First-principles data

With r2SCAN, we obtain for Na3LiCe2S6 [C2/m] a cell volume per atom of 22.8 Å³ per atom.
With r2SCAN, we obtain for Sc4PtGa3 [Pmm2] a cell volume per atom of 19.3 Å³ per atom.
Calculations on MoIBr3 [C2/m] with r2SCAN+U+rVV10 yield a cell volume per atom of 30.2 Å³ per atom.
Calculations on Ba2PdPt2 [Immm] with r2SCAN yield a cell volume per atom of 25.2 Å³ per atom.
Calculations on F2 Np1 O4 P1 [Pmmn, orthorhombic] with r2SCAN+rVV10 yield a cell volume per atom of 16.8 Å³ per atom.
Calculations on Ca3 Ga8 Ni3 [Immm, orthorhombic] with r2SCAN yield a cell volume per atom of 17.5 Å³ per atom.
Calculations on Co1 Fe14 Zn1 [Cmmm, orthorhombic] with r2SCAN yield a cell volume per atom of 11.7 Å³ per atom.
With r2SCAN, we obtain for Au1 Ni2 Sc6 [Immm, orthorhombic] a cell volume per atom of 19.5 Å³ per atom.
With r2SCAN, we obtain for Pd3 Y3 Zn8 [Immm, orthorhombic] a cell volume per atom of 17.5 Å³ per atom.
With r2SCAN+rVV10, we obtain for Al2SbAs [P-4m2] a cell volume per atom of 25.8 Å³ per atom.
Calculations on Pd2 Pt1 Ta1 [I4/mmm, tetragonal] with r2SCAN yield a cell volume per atom of 15.3 Å³ per atom.
With r2SCAN+rVV10, we obtain for Cs2 I6 Na1 Sm1 [Fm$\bar{3}$m, cubic] a cell volume per atom of 45.4 Å³ per atom.
With r2SCAN, we obtain for Ag3 O1 [P$\bar{3}$1m, trigonal] a cell volume per atom of 15.2 Å³ per atom. When Ag3 O1 (P-31m) is measured, the volume is 15.16 Å³/atom (diffraction).
Calculations on C$_{15}$H$_{11}$F$_{2}$NO [P$\bar{1}$, triclinic] with r2SCAN+rVV10 yield a cell volume per atom of 9.4 Å³ per atom.
With r2SCAN, we obtain for As1 Lu1 Se1 [Pnma, orthorhombic] a cell volume per atom of 21.2 Å³ per atom.
Calculations on Mg1 Si3 Y1 [Cmcm, orthorhombic] with r2SCAN yield a cell volume per atom of 19.1 Å³ per atom.
Calculations on Mg1 Nb1 O6 Te1 [P$\bar{3}$1c, trigonal] with r2SCAN yield a cell volume per atom of 11.9 Å³ per atom.
With r2SCAN, we obtain for Nb1 O12 P3 Ta1 [R3c, rhombohedral] a cell volume per atom of 14.4 Å³ per atom.
With r2SCAN, we obtain for B2 Ba1 Na1 O6 Sc1 [R$\bar{3}$, rhombohedral] a cell volume per atom of 12.5 Å³ per atom.
Calculations on C$_{10}$H$_{8}$N$_{2}$O$_{5}$ [Ima2, orthorhombic] with r2SCAN+rVV10 yield a cell volume per atom of 9.5 Å³ per atom.
Calculations on Ca2FeO3Br [P4/nmm] with r2SCAN+U+rVV10 yield a cell volume per atom of 15.4 Å³ per atom.
With r2SCAN, we obtain for Cu1 Ge4 Pd2 [R$\bar{3}$m, rhombohedral] a cell volume per atom of 17.0 Å³ per atom.
Calculations on barium arsenide [I$\bar{4}$2d, tetragonal] with r2SCAN+rVV10 yield a cell volume per atom of 37.1 Å³ per atom.
With r2SCAN, we obtain for Al3 Au4 Mg1 Y2 [P$\bar{4}$m2, tetragonal] a cell volume per atom of 20.0 Å³ per atom.
With r2SCAN, we obtain for Ge1 Pt2 V1 [Pmma, orthorhombic] a cell volume per atom of 15.4 Å³ per atom.
With r2SCAN+U, we obtain for LiNpO2(PO4) [P-1] a cell volume per atom of 13.3 Å³ per atom.
With r2SCAN+U, we obtain for Ba2Ce2O5 [C2/m] a cell volume per atom of 19.2 Å³ per atom.
With r2SCAN, we obtain for Cr4 Se8 U1 [R$\bar{3}$m, rhombohedral] a cell volume per atom of 23.2 Å³ per atom.
Calculations on Ac1 Br6 Cs2 K1 [P2$_{1}$/c, monoclinic] with r2SCAN+rVV10 yield a cell volume per atom of 42.0 Å³ per atom.
With r2SCAN+rVV10, we obtain for Ba2 Hg1 P1 Sb1 [P2$_{1}$/m, monoclinic] a cell volume per atom of 35.2 Å³ per atom.
With r2SCAN, we obtain for P2 Pt1 Sr8 [C2/m, monoclinic] a cell volume per atom of 40.1 Å³ per atom.
With r2SCAN, we obtain for Mg1 Nd2 Ni2 [P4/mbm, tetragonal] a cell volume per atom of 21.7 Å³ per atom.